formula  space group  system  theory  remark  result  expt.
Ni<sub>2</sub>HfAs<sub>2</sub>  P-3m1  -  LDA  -  density of states N(E) averaged over approximately E<sub>F</sub> ± 0.2 eV 0.587 states/eV per atom  -
LuHI  R-3m  -  rev-vdW-DF2  doubtful: the average over energy may be far from the value at the Fermi level itself, and can even change the other way  density of states N(E) averaged over approximately E<sub>F</sub> ± 0.2 eV 0.202 states/eV per atom  -
CsKTl<sub>2</sub>O<sub>2</sub>  Cm  -  r2SCAN+D3(BJ)  -  enthalpy of formation -1.1 eV atom⁻¹  -
monoclinic H<sub>2</sub>CdO<sub>2</sub>  -  under biaxial strain of +2% in the (001) plane  SevenNet-l3i5 (machine-learned potential)  -  atomic volume 11 Å^3/atom  unstrained H2CdO2 (Cm): volume = 9.85 Å³/atom (diffraction)
HfThCl<sub>8</sub>  I-4m2  under biaxial strain of +0.5% in the (110) plane  GGA-PBEsol  -  strain energy 0.201 meV atom⁻¹; mean in-plane normal stress in the tension-positive convention 0.261 GPa  -
In2GaN3  Imm2  -  r2SCAN+D3(BJ)  -  computed band gap E<sub>g</sub> 0.4 eV  -
PbMnF<sub>6</sub>  R-3m  -  HSE  -  lowest zone-center optical phonon frequency (negative if imaginary) -40.42 cm^-1  -
CaAl<sub>2</sub>O<sub>4</sub>  Fd-3m  -  r²SCAN  -  static k value 10  -
InAl2As2Bi  Pm  -  r²SCAN  -  enthalpy of formation -0.3 eV atom⁻¹  -
BeHg2ZnTe4  R3m  -  r²SCAN  -  lowest zone-center optical phonon frequency (negative if imaginary) 16.67 cm^-1  -
Al7P2As2Sb3  I-4m2  -  HSE  -  computed min. direct gap 1.506 eV; orientationally averaged effective hole mass (harmonic average) 0.261 m₀  -
K<sub>2</sub>MgGeSe<sub>4</sub>  I-42m  -  SevenNet-0 (machine-learned potential)  without LO-TO splitting  ω<sub>max</sub>(Γ) 271 cm^-1  -
LiYI<sub>4</sub>  C2/m  -  HSE06+D3  -  computed min. direct gap 3.236 eV  -
MgScNO  Pmma  -  GGA-PBEsol  -  static k value 15  -
Li3UO4  I4/mmm  -  PBEsol+U  doubtful  lowest zone-center optical phonon frequency (negative if imaginary) 160.4 cm^-1  -
Ir<sub>5</sub>Ni  P4/mmm  -  HSE  -  atomic volume 13 Å^3/atom  -